PBEsol run on In3Ga4Sb7 (P1), neutral In vacancy (site 2 of 3), 28-atom cell, from the pure elements finished: formation energy = 1.93 eV
LDA run on ZrTi5C6 (C2/m), neutral Ti vacancy (site 2 of 3), 36-atom cell, from the pure elements (remark: doubtful: it includes the strain energy of another functional's geometry) finished: formation energy = 9.27 eV
HSE06 run on BaSi2 (P6/mmm) finished: DOS within ~0.4 eV of EF = 0.447 states/eV per atom
HSE06 run on La9Al3N2 (P-3m1), Ga substituting for Al (Ga_Al) (site 2 of 2), 1 out of 6 (remark: doubtful: it includes the strain energy of another functional's geometry) finished: substitutional energy = -0.27 eV
r2SCAN+SOC run on (110) CaYAuGe surface (F-43m), 7.5 Å thick (remark: doubtful) finished: DOS within ~0.2 eV of EF = 0.231 states/eV per atom
r2SCAN run on VPd2Au2 (I4/mmm) finished: lattice parameter a = 2.791 Å, c = 20.00 Å, density ρ = 14.02 g/cm³, average nearest-neighbor distance = 2.704 Å, minimum nearest-neighbour distance = 2.646 Å
HSE06+D3(BJ) run on Ga8Te3Se5 (P3m1), P substituting for Se (P_Se) (site 5 of 5), P doping level: 6.67% (remark: doubtful) finished: total spin magnetic moment of the cell = 0.500 μB, largest local magnetic moment (spin contribution) = 0.121 μB
r2SCAN run on Pd6Se7Cl (P21/m), intermediate pair configuration finished: DOS within ~0.4 eV of EF = 0.529 states/eV per atom, pair interaction energy (negative = attractive) = -0.009 eV
r2SCAN+rVV10 run on TaVMn2Ir2Al2 (P-4m2), neutral Mn on the Ta site (Mn_Ta), 32-atom supercell (remark: doubtful: the run may have ended in a false, metastable or unconverged electronic or spin state) finished: DOS within ~0.4 eV of EF = 0.457 states/eV per atom, spin polarization near the Fermi level = -35.39 %, total spin magnetic moment of the cell = 7.947 μB, largest local magnetic moment (spin contribution) = 3.730 μB
r2SCAN run on ilmenite-type zinc metastannate, Co substituting for Sn (Co_Sn), 1 out of 8 finished: lattice parameter a = 5.267 Å, c = 14.03 Å, average distance from the impurity site to the 6 nearest atoms = 1.999 Å, volume change per atom = -1.422 %
LDA run on NbCo7 (Fm-3m) finished: DOS within ~0.4 eV of EF = 1.438 states/eV per atom, spin polarization near the Fermi level = -20.47 %, largest local magnetic moment (spin contribution) = 1.420 μB
MACE-MPA-0 (machine-learned potential) run on BaCdSeSO8 (P1) finished: BaCdS2O8–BaCdSe2O8 mixing energy (R-3 endmembers as reference) = 2.129 meV/atom
HSE06 run on 3R-LaCuO2 finished: theoretical largest gap near EF = 3.874 eV, theoretical gap between the highest occupied and lowest unoccupied levels = 3.874 eV
HISS run on Y2Ni3TiGe4 (C222), Si substituting for Ge (Si_Ge) (site 1 of 3), 1 out of 12 finished: DOS within ~0.4 eV of EF = 0.280 states/eV per atom
vdW-DF3-opt1 run on hexagonal gallium telluride, Ge substituting for Te (Ge_Te), 1 out of 16 finished: theoretical largest gap near EF = 0.380 eV, theoretical gap between the highest occupied and lowest unoccupied levels = 0.380 eV; vs experiment: GaTe (P63/mmc): smallest direct gap 1.45 eV (film, optical transmission)
optB88-vdW run on (100) Au3In4Sb2 surface (Immm), 9.3 Å thick finished: DOS within ~0.2 eV of EF = 0.369 states/eV per atom
SCAN+rVV10 run on Ta4Se5S3 (Cm) finished: theoretical bandgap energy = 0.00 eV
vdW-DF-C09 run on LaSi2TaO8 (I-4), neutral Ta on the Si site (Ta_Si) (site 2 of 2), 24-atom supercell finished: total spin magnetic moment of the cell = 1 μB, largest local magnetic moment (spin contribution) = 0.303 μB
MACE-MPA-0 (machine-learned potential) run on BaAu2Sn (R-3m) finished: volume = 29.0 A^3/atom
DD-r2SCANH run on KYRuH6 (F-43m), neutral Y-on-Ru antisite, 72-atom cell finished: theoretical largest gap near EF = 2.442 eV, theoretical gap between the highest occupied and lowest unoccupied levels = 2.442 eV, total spin magnetic moment of the cell = 1 μB, largest local magnetic moment (spin contribution) = 0.142 μB
r2SCAN run on NbMnRh6 (P4/mmm), neutral Rh on the Mn site (Rh_Mn), 32-atom supercell finished: avg. 1NN radial relaxation around the defect (+ outward, − inward) = -0.018 Å, max. displacement of host atoms = 0.028 Å
r2SCAN run on ZrNbTaAu2 (Cmcm) finished: DOS within ~0.4 eV of EF = 0.683 states/eV per atom, Nb2TaAu2–Zr2TaAu2 mixing energy (I4/mmm endmembers as reference) = -8.429 meV/atom
r2SCAN run on BaNbP2O8 (C2/m), neutral native O interstitial (O_i), 36-atom supercell finished: max. displacement of host atoms = 1.129 Å
r2SCAN+rVV10 run on VMn3Te8 (R-3m), two-dimensional crystal, 1L finished: magnetic moment per atom = 0.89 μB/atom
r2SCAN+D3(BJ)-ATM run on GeS2O8 (C2/m), N substituting for O (N_O) (site 2 of 3), 1 out of 24 (remark: doubtful: it includes the strain energy of another functional's geometry) finished: substitutional energy = 5.06 eV
HSE12 run on (110) Co4NiIn5 surface (P4/mmm), 8.7 Å thick finished: DOS within ~0.2 eV of EF = 0.199 states/eV per atom, spin polarization near the Fermi level = 11.68 %, largest local magnetic moment (spin contribution) = 1.929 μB
r2SCAN run on (010) GaAl4P4As surface (Imm2), 9.7 Å thick finished: ionization potential = 5.56 eV
r2SCAN run on La8AsSe4S3 (R-3m) finished: DOS within ~0.4 eV of EF = 0.501 states/eV per atom
r2SCAN run on WAl12 (Im-3), Sn substituting for Al (Sn_Al), 1 out of 24 finished: DOS within ~0.4 eV of EF = 0.293 states/eV per atom
PBEsol run on V2Pt3 (I4/mmm) finished: C33 = 430.0 GPa, C44 = 138.0 GPa, νH = 0.289, vL (polycrystal) = 5.216 km s⁻¹, isotropic aggregate VS = 2.841 km s⁻¹, elastic Debye temperature θD = 391.3 K
r2SCAN run on TiV3 (Fm-3m), Hf substituting for Ti (Hf_Ti), 1 out of 8 finished: DOS within ~0.4 eV of EF = 1.700 states/eV per atom
PBEsol+DMFT run on Y2CrMoCSi2 (Cm) finished: largest long-lived d-shell local moment in the paramagnetic state = 0.286 μB, highest instantaneous on-site magnetic moment of the d electrons = 1.970 μB, effective mass enhancement = 1.188